Simulation summary

PBE0@PBE run on SrBiS2F (space group #129) (remark: doubtful: the k-points may have missed a band edge, or a crossing of bands) finished: calculated minimum direct band gap = 1.850 eV; vs measured: optical gap 1.07 eV (at an unstated temperature, by optical absorption, on a powder)